Calculated properties

LiOsCl6 in P-1 was studied in optPBE-vdW, where its largest spin moment on one atom equals 1.745 μB.

GaB4P4Sb in Imm2, #44 was studied in WC, where its density of states within about 0.2 eV of the Fermi level equals 0.035 states/eV per atom.

Pd2Cl5F3 in Cm was studied in r2SCAN+SOC, where its volume equals 19.3 Å³/atom.

Within SOGGA, SrRh4P3 in P4/mmm, #123 is found to have a density of states within about 0.2 eV of the Fermi level of 0.339 states/eV per atom.

Within vdW-DF3-opt2, rhombohedral Se in R-3, #148 (remark: without LO-TO splitting) is found to have a highest zone-center phonon frequency of 207 cm-1. Experiment gives Se (trigonal, P3121) a highest zone-centre phonon of 233 cm⁻¹ (vibrational spectroscopy).

SrLa2O4 in Fd-3m, #227 was studied in r²SCAN, where its lowest optical phonon at the zone centre (negative if imaginary) equals 60.93 cm⁻¹.

Within optB88-vdW, In4NP2As in Pmm2 is found to have a density of states within about 0.4 eV of the Fermi level of 0.048 states/eV per atom.

rutile WO2 (+1% biaxial strain in (100), no Poisson relaxation) was studied in r²SCAN, where its density of states within about 0.2 eV of the Fermi level equals 0.260 states/eV per atom, its Drude plasma energy (mean over directions) equals 4.035 eV, its resistivity times mean free path, ρλ (mean over directions) equals 17.34 10⁻¹⁶ Ω m², its energy relative to the unstrained cell equals 4.477 meV/atom and its mean in-plane stress, positive in tension equals 6.413 GPa.

Pb3Mg3Se5Te in P3m1, #156 was studied in HSE06, where its computed smallest direct gap equals 2.204 eV and its hole mass (harmonic mean over directions) equals 1.320 m_e.

Within HSE06, CaRuO4 in I4_1/a, #88 (biaxial ε∥ = +1%, (001) plane) is found to have a volume of 13.2 Å³/atom.

Ti2Fe3S4 in Cm, #8 was studied in LDA, where its computed band gap equals 0.00 eV.

K2AgF5 in P4/mmm, #123 was studied in r²SCAN, where its density of states within about 0.4 eV of the Fermi level equals 0.424 states/eV per atom and its highest zone-centre vibration of the computed cell equals 525.4 cm⁻¹.

TiNbMo2 in Pm, #6 was studied in HSE06 (remark: doubtful: it includes the strain energy of another functional's geometry), where its formation energy equals -0.06 eV/atom.

Within r2SCAN+rVV10, VInSbF6 in P3, #143 (biaxial ε∥ = +2%, (0001) plane) is found to have a strain normal to the (0001) plane of -4.241 %.

Within r²SCAN, CsVOBr3Cl in P1, #1 (remark: doubtful) is found to have a mean electronic relative permittivity of 3.856 and a long-wavelength refractive index (mean over directions) of 1.964.

RaS2 in C2/c, #15 (biaxial ε∥ = -0.8%, (001) plane) was studied in HSE06, where its lowest optical phonon at the zone centre (negative if imaginary) equals 50.21 cm⁻¹.